With PET-MAD-S 1.6 (machine-learned potential), we obtain for Cr [Im-3m] a V/N of 11.4 A^3/atom. Measurements on Cr (Im-3m) find a volume of 11.99 Å³/atom (diffraction).

Calculations on NbZr2S6 [P-3m1] (at 3 GPa) with rev-vdW-DF2 yield a V/N of 19.8 A^3/atom.

With GGA-PBE, we obtain for SmCrGe [Pnma, No. 62] a V/N of 21.1 A^3/atom.

Calculations on Sn3Ge5 [Pm, No. 6] (-0.5% isotropic strain within the (001) plane) with r²SCAN yield a V/N of 27.3 A^3/atom.

Calculations on In3GaPAs3 [Pmm2] with GGA-PBEsol yield a V/N of 26.1 A^3/atom.

With MACE-MPA-0+D3(BJ) (machine-learned potential), we obtain for ScAlN2 [Pna2_1, No. 33] a V/N of 12.0 A^3/atom.

Calculations on zinc-blende HgSe [F-43m] with DFT-LDA yield a V/N of 28.1 A^3/atom. In the lab, it shows a volume of 28.15 Å³/atom (diffraction).

Calculations on BAl3Sb4 [Pmm2, No. 25] with GGA-PBEsol yield a V/N of 25.2 A^3/atom.